Calculated properties

Si4Ta2TiZr in Pmmm by PET-OMat-S (machine-learned potential) → average volume per atom 16.2 A^3/atom
Sr2TiSnO6 in I4/m, +3% uniaxial strain along [110], other dimensions held by HSE03 → calculated minimum direct band gap 3.913 eV
ZrPtNi2Si4 in Pm, at 4 GPa by PBEsol → mean density of states in a window of roughly ±0.2 eV centred on E_F 0.357 states/eV per atom
palladium diphosphide (PdP2) in C2/c, +0.5% biaxial strain in the (001) plane by PBEsol → directionally averaged hole effective mass (harmonic mean) 0.840 m_0, ΔE vs. the undeformed cell 0.528 meV per atom, average in-plane stress (σ_xx + σ_yy)/2 (tensile > 0) 1.062 GPa
Cl3KNa2 in Immm, +3% uniaxial strain along [100], other dimensions held by HSEsol → calculated minimum direct band gap 6.170 eV
Ba2I2O in Ibam, -2.25% biaxial strain in the (001) plane, other dimensions held by PET-MAD-S 1.6 (machine-learned potential) → ΔE vs. the undeformed cell 6.748 meV per atom, average in-plane stress (σ_xx + σ_yy)/2 (tensile > 0) -1.419 GPa
AlB3N4 in P-43m, +1.5% uniaxial strain along [111] by PBEsol → calculated minimum direct band gap 3.383 eV
rutile titanium dioxide in P42/mnm, -3% biaxial strain in the (110) plane by PET-MAD-S 1.6 (machine-learned potential) → ΔE vs. the undeformed cell 38.60 meV per atom, average in-plane stress (σ_xx + σ_yy)/2 (tensile > 0) -21.40 GPa
GeMg2O4Zn in P4mm by PBE → directionally averaged hole effective mass (harmonic mean) 1.537 m_0
cubic LaCoO3 in Pm-3m, at 3 GPa by PBEsol → mean density of states in a window of roughly ±0.2 eV centred on E_F 0.794 states/eV per atom, near-E_F spin polarization -78.16 %, maximum local spin moment 1.163 Bohr magnetons
B2 TiCu in Pm-3m, started as CsCl type by PBEsol → mass density 6.631 g/cm^3, mean nearest-neighbor separation 2.627 angstrom, cell parameter a 3.033 angstrom, minimum distance from Cu to any other atom 2.627 angstrom [experiment: TiCu (amorphous): density = 6.25 g/cm³]
GeN4Si2 in Pm, -1.5% biaxial strain in the (100) plane by GFN1-xTB (tight binding) → CBM effective mass 1.21 m_0
γ-tungsten trioxide by PBE → average volume per atom 13.7 A^3/atom [experiment: volume = 13.22 Å³/atom (diffraction)]
TiCSi2O8 in C2 by PBE → average volume per atom 12.8 A^3/atom
SSe3W2 in P-6m2, P-6m2 order with 15% unlike pairs by PET-OMAD-S+D3(BJ) (machine-learned potential) → formation enthalpy -0.68 eV atom⁻¹
HfSSe in P21/m, -1.6% uniaxial strain along [001] by r2SCAN+rVV10 → lowest q = 0 optical phonon frequency ν_opt (minus sign if imaginary) 60.70 cm^-1
RuCo2NiSi8 in Cmmm, +1% biaxial strain in the (001) plane by PBEsol → average volume per atom 13.4 A^3/atom
cubic strontium fluoride in Fm-3m, -1.5% biaxial strain in the (001) plane by PBEsol → average volume per atom 15.7 A^3/atom [experiment: unstrained SrF2 (Fm-3m): volume = 16.26 Å³/atom (diffraction)]
zinc metasilicate (ZnSiO3) in Imm2, -1% uniaxial strain along [010] by PET-OMAD-S (machine-learned potential) → average volume per atom 8.7 A^3/atom [experiment: unstrained ZnSiO3 (C2/c): volume = 11.05 Å³/atom (diffraction)]
LuAlO3 in R-3 by WC → calculated minimum direct band gap 4.919 eV
GeNi3PtSi3 in Pm by PBE → mean density of states in a window of roughly ±0.2 eV centred on E_F 0.288 states/eV per atom
Al2B3N6Sc in Amm2, on the lattice of GaAl2B3N6 by LDA → calculated energy gap 1.47 eV
GaInSe2 in R3m, +3.6% uniaxial strain along [11-20], other dimensions held by PBE+D3(BJ) → mean nearest-neighbor separation 2.576 angstrom, minimum distance from Ga to its nearest neighbors 2.521 angstrom, maximum first-shell bond length around gallium 2.625 angstrom
niobium diselenide (NbSe2) in P63/mmc by PBE+D3(BJ) → mass density 6.731 g/cm^3, mean nearest-neighbor separation 2.593 angstrom, cell parameter a 3.426 angstrom, lattice constant c 12.18 angstrom, mean Se-site bond distance (CN = 3) 2.593 angstrom [experiment: density = 6.3 g/cm³, a = 3.449, c = 12.54 Å (2H, single crystal)]